Computed values

Task: estimate the r2SCAN+rVV10 result for KCuMoS$_{4}$ (I$\bar{4}$, #82).
Answer: density ρ 3.25 g cm⁻³, E$_{compound}$ − E$_{competing}$ phases 31 meV/atom and cohesive energy per atom 4.16 eV atom⁻¹

Q: What does r2SCAN meta-GGA give for AuAlS$_{2}$ (R$\bar{3}$m, #166)?
A: The density ρ is 6.17 g cm⁻³, the E$_{compound}$ − E$_{competing}$ phases is -38 meV/atom and the cohesive energy per atom is 4.09 eV atom⁻¹.

Q: What does r2SCAN meta-GGA give for LiCu$_{5}$Si$_{2}$ (P2$_{1}$/m, #11)?
A: The density ρ is 6.75 g cm⁻³, the E$_{compound}$ − E$_{competing}$ phases is 40 meV/atom, the cohesive energy per atom is 3.92 eV atom⁻¹ and the DOS at the Fermi level is 0.26 per eV per atom.

Task: estimate the DFT (PBE) result for trilithium bismuthide (Li$_{3}$Bi) (I4/m, #87).
Answer: cell volume per atom 23.6 Å^3/atom

Q: What does HSE06 hybrid DFT give for KBC$_{2}$N$_{4}$ (I$\bar{4}$2d, #122)?
A: The calculated smallest direct gap is 5.90 eV.

Q: What does r2SCAN meta-GGA give for Bi2ThO4Se (P4/mmm)?
A: The cell volume per atom is 17.3 Å^3/atom.

Q: What does r2SCAN+rVV10 give for K$_{2}$Ni$_{5}$P$_{5}$ (I4/m, #87)?
A: The total magnetic moment per atom is 0.00 Bohr magnetons per atom.

Q: What does DFT (PBE) give for PrRe2B6 (Immm)?
A: The incompressibility is 256 GPa.

Task: estimate the r2SCAN meta-GGA result for KTlSeO3 (P-3).
Answer: cell volume per atom 20.0 Å^3/atom

Experimentally, NaO2 (Pnnm) has a volume of 13.53 Å³/atom (diffraction).
Q: What does DFT (PBE) give for NaO2 (Pnnm)?
A: The cell volume per atom is 13.9 Å^3/atom.

Q: What does r2SCAN+U+V (U and V by linear response) give for K2NiF5 (P4/mmm) (element: Ni)?
A: The r2SCAN+U+V max. site moment is 0.99 Bohr magnetons.

Task: estimate the DFT (PBE) result for UTc$_{2}$Sn (P6$_{3}$/mmc, #194).
Answer: ΔH$_{f}$ -0.11 eV atom⁻¹

Task: estimate the vdW-DF3-opt2 result for AgBiSCl$_{2}$ (Cmcm, #63).
Answer: calculated energy band gap 1.04 eV

Task: estimate the r2SCAN meta-GGA result for ordered AgFeTe0.5Se1.5 (C2, #5).
Answer: ΔH$_{f}$ -0.25 eV atom⁻¹

In experiments on Re2P (Pnma), the volume is 13.62 Å³/atom (diffraction).
Q: What does r2SCAN meta-GGA give for Re$_{2}$P (Pnma, #62) (no spin)?
A: The cell volume per atom is 13.6 Å^3/atom.

Task: estimate the a learned potential, on a structure that the potential relaxed and DFT didn't result for SrBe$_{2}$MoN$_{4}$ (P31c, #159).
Answer: volume after relaxation with a machine-learning interatomic potential instead of DFT 13.09 Å^3/atom, ΔE$_{f}$ with both energy and relaxation from an ML potential instead of DFT -0.841 eV atom⁻¹ and ΔE$_{MLIP}$ vs. competing phases (MLIP-relaxed, not DFT-relaxed) 82 meV/atom

Task: estimate the r2SCAN+rVV10 result for TlLuO$_{2}$ (R$\bar{3}$m, #166).
Answer: total magnetic moment per atom 0.00 Bohr magnetons per atom

Task: estimate the r2SCAN+U result for Mn$_{2}$CrTaO$_{6}$ (R3, #146).
Answer: density ρ 6.66 g cm⁻³

Task: estimate the r2SCAN+U result for cobalt(II) pyrovanadate (Co$_{2}$V$_{2}$O$_{7}$) (Fdd2, #43) (remark: the magnetic order is undecided).
Answer: largest local moment 2.53 Bohr magnetons, volume magnetization μ$_{0M}$ 0.00 T and energy change from FM to the most stable non-FM ordering 0.0 meV per magnetic atom

Task: estimate the DD-r2SCANH with spin-orbit coupling result for LiSrAs (Pnma, #62).
Answer: calculated energy band gap 1.98 eV

Q: What does r2SCAN meta-GGA give for Ni$_{2}$Au$_{7}$Ga$_{3}$ (Pmmm, #47)?
A: The ΔH$_{f}$ is -0.14 eV atom⁻¹.

Task: estimate the r2SCAN+rVV10 result for FrSrSb (P-6m2).
Answer: density ρ 4.58 g cm⁻³ and DOS at the Fermi level 0.008 per eV per atom

Q: What does HSE06 hybrid DFT give for LiLuS$_{2}$ (R$\bar{3}$m, #166)?
A: The calculated energy band gap is 2.97 eV.

Q: What does r2SCAN meta-GGA give for Cs$_{2}$GdInO$_{4}$ (P2$_{1}$, #4)?
A: The density ρ is 5.54 g cm⁻³, the E$_{compound}$ − E$_{competing}$ phases is 43 meV/atom and the cohesive energy per atom is 4.60 eV atom⁻¹.